First-principles data

With r2SCANh, we obtain for AsSeI (P21/c) an atomic volume of 33.4 A^3/atom. Experimentally, it has a volume of 30.09 Å³/atom (diffraction).
With HSEsol, we obtain for CeRu4P12 (Im-3) a lattice constant a of 7.973 angstrom. When it is measured, a = 8.038 Å (X-ray diffraction).
Calculations on rhombohedral LiBaB9O15 (R-3c, rhombohedral) with GGA-PBE yield an atomic volume of 11.9 A^3/atom. Experimentally, it has a volume of 11.43 Å³/atom (diffraction).
Calculations on NaTl-type lithium aluminide with BLYP yield a formation energy per atom of -0.30 eV atom⁻¹. Experimentally, it has a formation enthalpy of -48.1 kJ/mol, or -0.249 eV/atom (298 K).
With LDA, we obtain for hexagonal PrNi5 (P6/mmm, hexagonal) a formation energy per atom of -0.25 eV atom⁻¹. In the lab, PrNi5 (P6/mmm) shows a formation enthalpy of -160.6 kJ/mol (CaCu5 type).
Calculations on In(OH)3 (R-3) with rVV10 yield a calculated direct band gap of 2.64 eV. As measured, In(OH)3 (Im-3) has a band gap of 5.17 eV.
Calculations on C40 tantalum disilicide with vdW-DF-cx yield a net magnetization of 0.00 μB per atom.
Calculations on cubic ScAu (Pm-3m, cubic) with rev-vdW-DF2 yield an atomic volume of 19.3 A^3/atom. Experimentally, it has a volume of 19.14 Å³/atom (diffraction).